Calculated properties

* MoTe2 (space group P21/m), freestanding sheet, 3 layers: PBE+D3(BJ) work function 4.43 eV [observed: MoTe2 (1T' (monoclinic), P21/m): work function 4.5 eV (film, UPS)]
* NiFe(001) (space group Pmma), 4.3 Å film: DFT-PBEsol mean nearest-neighbour (NN) spacing 2.413 angstrom, film thickness (nucleus to nucleus) 2.533 angstrom, shortest interatomic contact 2.413 angstrom
* MnP-type ZrTe(001), 14.0 Å film: DFT-PBE mean nearest-neighbour (NN) spacing 2.887 angstrom, film thickness (nucleus to nucleus) 13.40 angstrom, shortest interatomic contact 2.835 angstrom
* beta-InGaO3(001), 11.8 Å film: DFT-PBEsol surface formation energy 1.43 J/m²
* D0a NbNi3(100), 8.4 Å film: DFT (r2SCAN) surface formation energy 2.39 J/m²
* W(110) (space group Im-3m), 4.5 Å film: DFT-PBEsol surface formation energy 3.42 J/m² [observed: W (Im-3m): mean surface energy 2.8 J/m² (solid-vapor surface)]
* In2AlN3, (100) film, about 10 Å thick (on the ordered crystal's own axes), with Ga for the outermost In: DFT-PBE mean nearest-neighbour (NN) spacing 1.947 angstrom, thickness d from the bottommost to the topmost atom 7.926 angstrom, nearest-neighbour separation between a substitutional atom and the host film 1.871 angstrom
* α-Bi2Pd: DFT-PBE shortest interatomic contact 2.885 angstrom
* CdGeN2, (11-20) film, about 8 Å thick (on the ordered crystal's own axes), with Pb for the outermost Cd: DFT-PBEsol mean nearest-neighbour (NN) spacing 1.927 angstrom, thickness d from the bottommost to the topmost atom 7.734 angstrom, nearest-neighbour separation between a substitutional atom and the host film 2.285 angstrom
* TiH2, (111) film, about 10 Å thick, with Br for the outermost H: DFT-PBEsol calculated energy band gap 0.00 eV
* AgTaS3 (space group Cmcm), Zr substituting for Ta, 1 in 6: DFT-PBE (remark: doubtful) DOS within ~0.4 eV of E_F 0.147 states/eV per atom
* wurtzite CdO(11-20) (space group P63mc), 7.3 Å film: DFT-PBEsol surface formation energy 0.84 J/m² [observed: CdO (Fm-3m): mean surface energy 0.5 J/m² (rough surface enthalpy from heat of dissolution of powder, heat of solution calorimetry)]
* C14 TaCr2: DFT-PBEsol length of lattice vector a 4.839 angstrom, lattice parameter c 7.965 angstrom [observed: a = 4.95 Å (C14)]
* NbMoReS6, neutral S vacancy (next to 2 Mo and 1 Nb) in a sheet, 27-atom cell, from the pure elements: DFT-PBE defect formation enthalpy ΔH_f 2.66 eV
* beta-GaAlO3(001), 11.2 Å film: PBE+D4 ionization potential 7.13 eV
* TiReSi (space group P-62m), neutral Ti vacancy, 27-atom cell: DFT-PBE DOS within ~0.4 eV of E_F 0.519 states/eV per atom
* rutile HfO2(001) (space group P42/mnm), 8.0 Å film: DFT-PBEsol ionization potential 5.23 eV
* HfTaZr2Ti4Si8 (space group Cm): DFT-PBEsol density 6.412 g cm⁻³, mean nearest-neighbour (NN) spacing 2.506 angstrom, length of lattice vector a 10.18 angstrom, unit-cell edge length b 7.380 angstrom, lattice parameter c 8.309 angstrom, conventional-cell β 127.4 deg
* LaPd3Se4 (space group Pm-3n), neutral Pd vacancy, 32-atom cell, from the pure elements: MACE-MPA-0 (machine-learned potential) defect formation enthalpy ΔH_f 0.70 eV
* SiO2 (space group P3121): HSE06@PBE calculated largest eigenvalue gap in the neighborhood of the Fermi level 7.878 eV, calculated energy gap between occupied and unoccupied states 7.878 eV [observed: band gap 9.0 eV (quartz, approximate)]
* chalcopyrite CuAlTe2(110), 8.6 Å film: PBE+D3(BJ) (remark: doubtful: it includes the strain energy of another functional's geometry) surface formation energy 0.55 J/m²
* 2H-TaS2, freestanding sheet, 2 layers: PBE+D3(BJ) cleaving energy 0.55 J/m²
* Sc2AgGeN4 (space group P-6m2), In replacing Sc, 1 in 8: DFT-PBEsol substitution energy 4.12 eV
* YAlO3 (space group Pnma), (100) surface, 5.3 Å film: HSE06@PBE calculated smallest direct gap 4.854 eV